{"compound": "WSbI", "space_group": "No. 187", "system": "constrained to the WAsI lattice", "method": "r²SCAN", "DOS at the Fermi level [states/eV per atom]": 0.921}
{"compound": "Li2MgMn3O8", "space_group": "No. 166", "system": "-2.4% (0001) biaxial strain", "method": "GGA-PBE", "largest atomic spin magnetic moment [Bohr magnetons]": 2.759, "strain energy per atom [meV per atom]": 12.02, "mean in-plane stress σ_∥ (positive = tensile) [GPa]": -7.814, "experimental value": "unstrained Li2MgMn3O8 (cation-ordered cubic spinel, P4332): ordered moment = 3 μB (powder, for Mn, 1.8 K, SQUID magnetisation isotherm up to 7 T)"}
{"compound": "Na2NiAs2", "space_group": "Cmcm", "method": "MACE-MPA-0 (machine-learned potential)", "minimum optical phonon frequency ω_min at the Γ point (imaginary modes negative) [1/cm]": 53.86}
{"compound": "AlGaO3", "space_group": "No. 161", "method": "DFT-LDA", "remark": "without LO-TO splitting", "highest phonon wavenumber at q = 0 (without LO–TO splitting) [1/cm]": 722}